HSE06@PBE run on ilmenite LiNbO3(10-11) slab, 8.7 Å film finished: ionization potential = 8.52 eV
DFT (LDA) run on Si2GeC (space group P-4m2) finished: density of states within about 0.4 eV of the Fermi level = 0.189 states/eV per atom
MACE-MPA-0 (machine-learned potential) run on calcite-type ScBO3 (space group R-3c) finished: volume = 10.3 Å³ per atom [experiment: volume = 9.93 Å³/atom (diffraction)]
DFT (LDA) run on WC-type TaC (space group P-6m2), (11-20) surface, 7.6 Å film finished: work function = 4.24 eV [experiment: TaC (Fm-3m): work function = 3.7 eV (in vacuum, approximate)]
DFT-PBEsol run on B2 CoGa(110) slab, 10.2 Å film finished: density of states within about 0.2 eV of the Fermi level = 0.674 states/eV per atom
DFT (LDA) run on ordered Si0.5Ge0.5C (space group P-4m2) (remark: doubtful: it includes the strain energy of another functional's geometry) finished: energy of formation = 0.07 eV per atom
MACE-MPA-0 (machine-learned potential) run on MgZnHg6SeSTe6 (space group R3m) finished: volume = 33.6 Å³ per atom
DFT-HSE06 run on rosiaite-type CaSb2O6(11-20) slab, 10.6 Å film finished: ionization potential = 8.36 eV
HSEsol run on A-type Y2O3 (space group P-3m1), (0001) surface, 5.8 Å film finished: computed band gap = 5.33 eV [experiment: bulk Y2O3 (Ia-3): band gap = 5.6 eV (approximate value)]
MACE-MPA-0+D3(BJ) (machine-learned potential) run on Y2Sc2InN5 (space group I4mm) finished: lowest optical phonon at the zone centre (negative if imaginary) = 95.25 cm⁻¹
PET-OMat-S (machine-learned potential) run on sphalerite (ZnS), neutral zinc-site vacancy, 32-atom cell, Zn-rich finished: defect formation energy = 4.20 eV
HSE06@PBE run on wurtzite CdS (space group P63mc) finished: computed band gap = 2.11 eV [experiment: band gap = 2.42 eV (hexagonal)]